Simulation summary

PtPdAgIn (Pmmm) | PET-OMAD-S (machine-learned potential) (remark: without LO-TO splitting) | top zone-centre optical mode 191 cm-1
Al5PtCo4 (P4/mmm) | hybrid DFT (HSE06) (remark: without LO-TO splitting) | top zone-centre optical mode 443 cm-1
ordered Ta0.5Nb0.5Co2Al3 (I4/mmm), under biaxial strain of +1% in the (100) plane | DFT (r2SCAN) (remark: without LO-TO splitting) | top zone-centre optical mode 398 cm-1
α-B (R-3m), ε_[11-20] = +1.5%, uniaxial | DFT (PBEsol) (remark: without LO-TO splitting) | top zone-centre optical mode 1174 cm-1
SnLi2O3 (Cmmm) | PET-OMat-S (machine-learned potential) (remark: without LO-TO splitting) | top zone-centre optical mode 594 cm-1
Ba4Po3S (Pm-3m) | r2SCAN+D3(BJ)-ATM (remark: without LO-TO splitting) | top zone-centre optical mode 112 cm-1
BeLiAs (P63mc) | DFT (PBEsol) (remark: without LO-TO splitting) | top zone-centre optical mode 507 cm-1
Al2Fe7 (P-3m1) | PET-OMat-S (machine-learned potential) (remark: without LO-TO splitting) | top zone-centre optical mode 354 cm-1
Lu2Ba2O5 (P4/mmm), under biaxial strain of -1.5% in the (001) plane | DFT (r2SCAN) (remark: without LO-TO splitting) | top zone-centre optical mode 712 cm-1
rocksalt ScN (Fm-3m), under biaxial strain of +1.5% in the (110) plane | optB88-vdW (remark: without LO-TO splitting) | top zone-centre optical mode 274 cm-1 [experiment: ScN (Fm-3m): highest zone-centre phonon 340.7 cm⁻¹ (film, spectroscopic ellipsometry)]
Rh4Cr (I4/mmm) | DFT (PBEsol) (remark: without LO-TO splitting) | top zone-centre optical mode 277 cm-1
CdNaKS2 (P2/c) | MACE-MPA-0 (machine-learned potential) (remark: without LO-TO splitting) | top zone-centre optical mode 325 cm-1
GaAlTe3 (Cc), under biaxial strain of +2% in the (100) plane | HSE12s (remark: without LO-TO splitting) | top zone-centre optical mode 341 cm-1
NiPtGe2Si2 (R-3m) | hybrid DFT (HSE06) (remark: without LO-TO splitting) | top zone-centre optical mode 306 cm-1
Al2ZnSiN4 (Pm) | DFT (r2SCAN) (remark: without LO-TO splitting) | top zone-centre optical mode 955 cm-1
ordered Al0.25In0.25Ga0.5As0.75Sb0.25 (Amm2) | DFT (r2SCAN) (remark: without LO-TO splitting) | top zone-centre optical mode 324 cm-1